Calculated properties

HSE12 run on La2Zr2O7 [Fd-3m], Fe substituting for Zr, 1 in 8 (remark: doubtful) finished: computed widest gap in the density of states around EF = 1.674 eV
r2SCAN meta-GGA run on tetragonal InTe [I4/mcm] finished: computed widest gap in the density of states around EF = 0.222 eV, computed energy gap between occupied and unoccupied states = 0.222 eV; vs experimental value: band gap = 0.22 eV (polycrystal, optical absorption)
r2SCAN meta-GGA run on KTlSe2 [I4/mcm] finished: computed widest gap in the density of states around EF = 1.378 eV, computed energy gap between occupied and unoccupied states = 1.378 eV
GGA-PBEsol run on magnesium metasilicate post-perovskite [Cmcm, orthorhombic], Zr_Mg, 1 in 12 finished: computed widest gap in the density of states around EF = 4.443 eV, computed energy gap between occupied and unoccupied states = 0.357 eV; vs experimental value: undoped MgSiO3 (enstatite, Pbca): band gap = 8.8 eV (300 K, normal-incidence specular reflectance)
DFT-LDA run on ZnTe [P6422] finished: computed widest gap in the density of states around EF = 0.209 eV, computed energy gap between occupied and unoccupied states = 0.209 eV; vs experimental value: ZnTe (phase not stated): band gap = 2.26 eV (300 K, direct; zincblende and wurtzite not distinguished)
optB88-vdW run on PtS [P42/mmc], under +1.5% of biaxial strain in the (001) plane finished: computed widest gap in the density of states around EF = 0.500 eV, computed energy gap between occupied and unoccupied states = 0.500 eV; vs experimental value: unstrained PtS (P42/mmc): optical gap = 1.4 eV (at an unstated temperature, by diffuse reflectance)
HSE06 hybrid DFT run on Ag2PbSnCl6 [R3, rhombohedral] finished: computed widest gap in the density of states around EF = 4.056 eV, computed energy gap between occupied and unoccupied states = 4.056 eV
GW (G₀W₀@r2SCAN) run on HfSnS4, sheet finished: computed widest gap in the density of states around EF = 2.780 eV, computed energy gap between occupied and unoccupied states = 2.780 eV
rVV10 run on Hf2Sn3S10 [P-3m1, trigonal], neutral V_Hf, 45-atom cell finished: computed widest gap in the density of states around EF = 0.756 eV, computed energy gap between occupied and unoccupied states = 0.756 eV
DD-RSH-CAM run on In4Al3P5Sb2 [Cm, monoclinic], Ga_Al (site 3 of 3), 16.7% Ga finished: computed widest gap in the density of states around EF = 1.163 eV, computed energy gap between occupied and unoccupied states = 1.163 eV
HSE06 hybrid DFT run on Pb3Hf2SnO9 [P3m1, trigonal], N_O (site 2 of 3), 1 in 18 (remark: doubtful: the run may have ended in a false, metastable or unconverged electronic or spin state) finished: computed widest gap in the density of states around EF = 1.675 eV, computed energy gap between occupied and unoccupied states = 0.000 eV, maximum local spin moment = 0.594 μ_B
HSE06 hybrid DFT run on LiZrRhPb [F-43m, cubic] finished: computed widest gap in the density of states around EF = 1.620 eV, computed energy gap between occupied and unoccupied states = 1.620 eV